DFT results

PBE gives CdFe₄Mn₂Pb [R3̄m, no. 166] (lattice parameters set to Mn₂Fe₄CdGe values) an electronic density of states near the Fermi level (within about 0.2 eV) of 1.390 states/eV per atom, a spin polarization near E_F of -18.28 % and a maximum local spin moment of 2.153 Bohr magnetons.

PBEsol gives YFe4Al8 [I4/mmm] (-1.6% biaxial strain in the (001) plane) an out-of-plane strain normal to (001) of 0.673 %.

PBE predicts that AgMn₂Zn [P4/mmm, no. 123] has an electronic density of states near the Fermi level (within about 0.4 eV) of 0.662 states/eV per atom and a maximum local spin moment of 3.304 Bohr magnetons.

rSCAN gives Al₂GaSb₄Sc [Cm, no. 8] a calculated lowest direct bandgap of 1.016 eV.

GW (G0W0@PBE) predicts that SiO2 [I41/amd] (at 9 GPa) has a calculated energy band gap of 9.59 eV. Measurements on SiO2 (amorphous, fused silica) at ambient pressure find a band gap of 9.0 eV (298 K).

PBEsol predicts that Cd₂S₅Zn₃ [R3m, no. 160] (-1% equibiaxial strain in (112̄0)) has a calculated energy band gap of 1.36 eV.

PBE gives diamond cubic elemental tin an atomic volume of 36.5 Å³ per atom. In experiments on it, the volume is 34.19 Å³/atom (diffraction).

PBEsol gives O₆PbSr₂Ti [Fm3̄m, no. 225] an atomic volume of 13.4 Å³ per atom.

PBEsol predicts that AlAsBN [R3m, no. 160] (-1.5% equibiaxial strain in (101̄0)) has an a-axis length of 3.252 Å, a lattice parameter c of 16.01 Å, a crystallographic density D_x of 4.351 g/cm³, an average nearest-neighbor distance of 1.778 Å, a distance from boron to the closest atom in its first coordination shell of 1.572 Å and a maximum first-shell B–neighbour separation r_max of 1.572 Å.

PBEsol predicts that Al₂As₄Ga₄PSb [C2, no. 5] has a distance from gallium to the closest atom in its first coordination shell of 2.401 Å and a maximum first-shell Ga–neighbour separation r_max of 2.584 Å.

GW (G0W0@PBE) predicts that TiO2 [Fd-3m] has a calculated lowest direct bandgap of 5.457 eV. In experiments on TiO2 (anatase, I41/amd), the smallest direct gap is 3.5 eV.

PBEsol predicts that wurtzite magnesium monoxide (+0.8% [112̄0] uniaxial strain) has an atomic volume of 11.8 Å³ per atom. Experimentally, unstrained MgO (Fm-3m) has a volume of 9.35 Å³/atom (300 K, diffraction).

PBE gives K2NaGaP2 [Ibam] (-3% uniaxial strain along [010]) an a-axis length of 6.733 Å, a cell parameter along the b axis of 14.19 Å, a lattice parameter c of 6.481 Å, a crystallographic density D_x of 2.498 g/cm³, an average nearest-neighbor distance of 2.804 Å and a distance from phosphorus to the closest atom in its first coordination shell of 2.475 Å. Experimentally, K2NaGaP2 (Ibam) has a = 6.613, b = 14.49, c = 6.401 Å (diffraction, on the paper's own axes). Experimentally, unstrained K2NaGaP2 (orthorhombic, Ibam) has a density of 2.521 g/cm³ (X-ray density).

PBE gives AsCa₂Fe₇P₃ [Pmn2₁, no. 31] an a-axis length of 3.758 Å, a cell parameter along the b axis of 9.452 Å and a lattice parameter c of 10.55 Å.

PBE predicts that In2AlAs2Sb [P3m1] (at 4 GPa) (remark: without LO-TO splitting) has a top zone-centre optical mode of 355 cm⁻¹.

PBEsol predicts that Ag₂CuSn [Pmn2₁, no. 31] (at p = 20 GPa) has an atomic volume of 14.8 Å³ per atom.

PET-OMAD-S (machine-learned potential) predicts that MoPtTi₂ [Fm3̄m, no. 225] has a lowest zone-center optical phonon frequency (negative if imaginary) of 173.1 cm⁻¹.

PBEsol predicts that Hf5NbN6 [C2/m] (+2% uniaxial strain along [100], other dimensions held) has an average nearest-neighbor distance of 2.224 Å, a distance from nitrogen to the closest atom in its first coordination shell of 2.198 Å and a maximum first-shell N–neighbour separation r_max of 2.318 Å.

MACE-MPA-0 (machine-learned potential) gives LaFe3Si2 [P6/mmm] (+2.4% biaxial strain in the (0001) plane) an atomic volume of 15.5 Å³ per atom.

SevenNet-l3i5 (machine-learned potential) predicts that NiPd [P3̄m1, no. 164] has a lowest zone-center optical phonon frequency (negative if imaginary) of 38.95 cm⁻¹.

PBEsol predicts that CrF₄In [P4̄3m, no. 215] (remark: doubtful) has a maximum local spin moment of 2.296 Bohr magnetons.

PW91 predicts that a 2D sheet of BiCl₄K has an E_vac − E_VBM of 7.54 eV.

MEAM (force field) predicts that fcc platinum (-0.5% equibiaxial strain in (001)) has a strain energy per atom of 0.612 meV per atom and an average in-plane stress (tensile positive) of -1.323 GPa.

MACE-MPA-0 (machine-learned potential) predicts that AgLiMg₂ [Fm3̄m, no. 225] (+1.5% [111] uniaxial strain) has a strain energy per atom of 1.076 meV per atom and an axial stress under uniaxial loading (tensile positive) of 1.214 GPa.